Q: What does r2SCAN give for trigonal Ni9Pd4SiTe25 [P3, No. 143]?
A: The bulk modulus B_0 is 43 GPa.

Q: What does r2SCAN give for orthorhombic Hf4Si5Se [Cmcm, No. 63]?
A: The bulk modulus B_0 is 135 GPa.

Q: What does r2SCAN give for hexagonal Mn3Ir [P63/mmc, No. 194]?
A: The bulk modulus B_0 is 136 GPa.

Q: What does r2SCAN give for eulytine (bismuth orthosilicate)?
A: The bulk modulus B_0 is 65 GPa.

Q: What does r2SCAN give for W4Si8O27 [P4]?
A: The bulk modulus B_0 is 58 GPa.

Q: What does r2SCAN+rVV10 give for orthorhombic CsLiBa2Th4N3F13 [Cmmm, No. 65]?
A: The bulk modulus B_0 is 96 GPa.

Task: estimate the r2SCAN result for trigonal PbGe2O6 [P-31m, No. 162].
Answer: bulk modulus B_0 189 GPa

Q: What does r2SCAN+rVV10 give for orthorhombic BaSrBiInS5 [Cmc21, No. 36]?
A: The bulk modulus B_0 is 48 GPa.

Q: What does r2SCAN+rVV10 give for rhombohedral K4Sn3GeO6 [R3, No. 146]?
A: The bulk modulus B_0 is 31 GPa.

Q: What does r2SCAN+U give for orthorhombic CrTiO5 [Pnma, No. 62]?
A: The bulk modulus B_0 is 40 GPa.

Task: estimate the r2SCAN+rVV10 result for NbKrF7 [P21/c].
Answer: bulk modulus B_0 13 GPa

Task: estimate the r2SCAN result for hexagonal NdCo3Si2 [P6/mmm, No. 191].
Answer: bulk modulus B_0 173 GPa

Task: estimate the r2SCAN+rVV10 result for hexagonal InTa3Si6N12 [P-62m, No. 189].
Answer: bulk modulus B_0 118 GPa

Q: What does r2SCAN give for tetragonal Pd19Tl5 [P4/mmm, No. 123]?
A: The bulk modulus B_0 is 154 GPa.

Task: estimate the r2SCAN+rVV10 result for orthorhombic BaLa7SbAs5S2 [Pmma, No. 51].
Answer: bulk modulus B_0 66 GPa

Task: estimate the r2SCAN result for tetragonal K2Cu2HfTe4 [P42/mcm, No. 132].
Answer: bulk modulus B_0 25 GPa

Q: What does r2SCAN+rVV10 give for monoclinic KTi8Nb4TlPb2Sn3 [C2/m, No. 12]?
A: The bulk modulus B_0 is 59 GPa.

Task: estimate the r2SCAN+rVV10 result for trigonal Mg2Al2S5 [P-3m1, No. 164].
Answer: bulk modulus B_0 47 GPa

Q: What does r2SCAN give for orthorhombic NaBiSiO5 [Pna21, No. 33]?
A: The bulk modulus B_0 is 47 GPa.

Q: What does PBEsol give for tetragonal BaSc5Ru4 [P4/nmm, No. 129]?
A: The bulk modulus B_0 is 44 GPa.

Q: What does r2SCAN give for hexagonal NdNiAl [P-62m, No. 189]?
A: The bulk modulus B_0 is 88 GPa.

In experiments on MgSiO3 (R-3), the bulk modulus is 212 GPa (ilmenite, Brillouin scattering).
Task: estimate the r2SCAN result for magnesium metasilicate ilmenite.
Answer: bulk modulus B_0 212 GPa

Q: What does r2SCAN give for LiB3N [P-3m1]?
A: The bulk modulus B_0 is 135 GPa.

Q: What does r2SCAN+U give for Li5Mn11O24 [C2/m]?
A: The bulk modulus B_0 is 86 GPa.